formula, space group, case, lab value, theory, remark, atomic volume [Å3/atom]
tetragonal NbP (niobium monophosphide), I41md, -, -, DFT (LDA), -, 15.4
monoclinic Pt4GeSi3, Pm, uniaxial [010] strain of -1.6%, -, CHGNet 0.3.0 (machine-learned potential), doubtful: it relaxed to a cell whose proportions differ from the given one's by over 8%, 16.3
rhombohedral GeSnSeTe, R3m, -, -, PET-OMat-S (machine-learned potential), -, 28.5
orthorhombic ZrTiSi2, Pmc21, -, -, DFT-PBEsol, -, 16.0
rhombohedral Cd3SSe2, R3, -, -, Stillinger-Weber (force field), -, 26.7
cubic Ba2AgSb, Fm-3m, -, -, TPSS, -, 36.3
rhombohedral InGa6Sb7, R3m, -, -, PET-OMat-S (machine-learned potential), -, 30.9
cubic Co (cobalt metal), Fm-3m, -, volume 11.17 Å³/atom (diffraction), DFT-PBEsol, -, 10.4